DFT results

According to SevenNet-l3i5+D3(BJ) (machine-learned potential), MgZnO₂ [P-6m2] ((10-10) biaxial strain, ε = -0.75%) has a mean atomic volume of 11.3 Å3/atom.
According to GFN1-xTB (tight binding), Ga4P3As [Cm] (+1.5% uniaxial strain along [010]) has a mean atomic volume of 23.0 Å3/atom.
At the EAM (force field) level, TaW₃Mo₂ [Cm] ([010] axis strained uniaxially by -2%) shows a mean atomic volume of 16.0 Å3/atom.
According to r²SCAN+D3(BJ), ZrSSe [P2/m] has a mean atomic volume of 24.2 Å3/atom.
At the vdW-DF-C09 level, WTiSe2Te2 [P-6m2] shows a mean atomic volume of 22.8 Å3/atom.
According to rev-vdW-DF2, iron(II) iodide [P-3m1] has a mean atomic volume of 30.0 Å3/atom.
At the LAK level, MgZnAsCl [P3m1] (under 3 GPa) shows a mean atomic volume of 22.8 Å3/atom.
At the GGA-PBE level, lithium hexafluorostannate [P-31m] shows a mean atomic volume of 11.3 Å3/atom.
At the LDA level, lead(II) chloride [P4₂/mnm] shows a mean atomic volume of 31.0 Å3/atom. Experimentally, PbCl2 (Pnma) has a volume of 25.91 Å³/atom (diffraction).
At the GGA-PBE level, Mg₂Nd₅Ni₂In₂ [Pbam] shows a mean atomic volume of 25.8 Å3/atom.
According to SevenNet-0 (machine-learned potential), BaZnSbF [P4/nmm] has a mean atomic volume of 24.5 Å3/atom. Measurements on it find a volume of 24.08 Å³/atom (293 K, diffraction).
At the MACE-MPA-0 (machine-learned potential) level, D022 titanium trialuminide shows a mean atomic volume of 15.6 Å3/atom.
At the GGA-PBEsol level, Sc2V2IrCu [P4/mmm] shows a mean atomic volume of 15.6 Å3/atom.
According to GGA-PBEsol, osbornite (titanium nitride) ([001] axis strained uniaxially by -3%) has a mean atomic volume of 9.1 Å3/atom. Experimentally, unstrained TiN (Fm-3m) has a volume of 9.49 Å³/atom (diffraction).
According to GGA-PBEsol, Ga₄AlN₅ [I-4m2] ((100) biaxial strain, ε = -1.5%) has a mean atomic volume of 11.1 Å3/atom.
At the r²SCAN level, HfW₂Ti₅C₈ [C2/m] shows a mean atomic volume of 10.5 Å3/atom.